Computed values

compound & symmetry & system & functional & net magnetic moment [μB/atom] & experimental value \\
\hline
Fe3 Sn1 & Pm$\bar{3}$m, No. 221 & - & DFT (PBEsol) & 1.6 & Fe3 Sn1 (P63/mmc): net moment = 1.7 μB/atom (at 2 K, by SQUID magnetometry, on a single crystal) \\
Cd4 Mn1 S5 & R3m, No. 160 & -3% biaxial strain in the (0001) plane, other dimensions held & WC & 0.5 & - \\
Gd2 Mg1 O6 Ti1 & P2$_1$/c, No. 14 & - & PBE+U & 1.4 & - \\
Al1 Cr4 Cu1 S8 & F$\bar{4}$3m, No. 216 & at 12 GPa & SCAN & 0.9 & - \\
Cr3 N8 Nb2 Zr3 & Pm, No. 6 & - & hybrid DFT (HSE06) & 0.4 & - \\
Li3VRuO5 & P-1 & - & PBE+U & 0.1 & - \\
MnSiN2 & Pna21 & -0.5% biaxial strain in the (010) plane & LAK & 0.0 & - \\
Co1 Fe1 Ni1 Pt1 & Pmmm, No. 47 & - & DFT (PBE) & 1.4 & Fe0.25Co0.25Ni0.25Pt0.25 (alloy, Fm-3m): saturation moment per atom = 1.464 μB (magnetization isotherm at 50 K) \\
Bi1 Gd1 & Fm$\bar{3}$m, No. 225 & - & DFT (LDA) & 3.5 & - \\
Fe1 Rh1 Sc1 & Imma, No. 74 & +3% biaxial strain in the (001) plane, other dimensions held & DFT (PBE) & 0.8 & - \\
Al8 La2 Mn1 & P4/mmm, No. 123 & - & DFT (PBEsol) & 0.1 & - \\
C1 S1 Tl2 V1 & P$\bar{6}$m2, No. 187 & - & hybrid DFT (HSE06) & 0.2 & - \\
Fe2 O6 Si1 Sr1 & C2, No. 5 & - & PBE+U & 0.0 & - \\
VNbS2Se2 & P3m1 & - & r2SCAN+D3(BJ)-ATM & 0.2 & - \\
Ti2VPt & Fm-3m & - & LDA (VWN) & 0.0 & - \\
Ga2 Mn2 O9 Sb2 & Pbam, No. 55 & - & PBE+U & 0.0 & - \\
Hf1 Mo2 O8 Ti1 & P2/m, No. 10 & - & PBEsol+U & 0.3 & - \\
Ca1 Fe4 Hf1 & F$\bar{4}$3m, No. 216 & - & DFT (PBEsol) & 0.9 & - \\
F12 Na4 Si1 V1 & R$\bar{3}$m, No. 166 & - & DFT (PBEsol) & 0.1 & - \\
Au2 Fe1 O4 Sc1 & C2/m, No. 12 & +1% biaxial strain in the (001) plane & DFT (PBEsol) & 0.0 & - \\
Al8 Cd2 Gd1 Ir2 & Cmcm, No. 63 & - & PBE+U & 0.0 & - \\
In1 Mn1 Ni2 & Fm$\bar{3}$m, No. 225 & - & DFT (PBE) & 1.1 & saturation moment per atom = 1.11 μB (L2_1) \\
Ni1 O8 Ta2 Zn2 & C2/c, No. 15 & - & PBE+U & 0.2 & - \\
Fe5Co6Pt & Pmmm & - & DFT (LDA) & 1.9 & - \\
Ni5 Pd3 & I4/mmm, No. 139 & - & DFT (PBE) & 0.6 & - \\
Re1 S1 Te1 & P$\bar{6}$m2, No. 187 & at 6 GPa & r2SCAN+rVV10 & 0.1 & - \\
Ca1 Cd3 Ni2 & Cmcm, No. 63 & - & DFT (PBE) & 0.0 & - \\
Hf1 Te8 V1 Zr2 & P3m1, No. 156 & - & DFT (PBE) & 0.1 & - \\
Ba1 Fe1 O3 & Pm$\bar{3}$m, No. 221 & +1.5% shear strain between [001] and [110] & DFT (r2SCAN) & 0.8 & unstrained Ba1 Fe1 O3 (cubic perovskite, Pm-3m): saturation moment per atom = 0.7 μB (powder, in a saturating field, magnetisation) \\
Co1 Fe1 Ga4 O8 & F$\bar{4}$3m, No. 216 & at 9 GPa & DFT (LDA) & 0.5 & - \\
CaMnSi & P4/nmm & - & DFT (r2SCAN) & 0.8 & - \\
As4 Ca1 Co4 Sr1 & C2/m, No. 12 & - & DFT (PBEsol) & 0.2 & - \\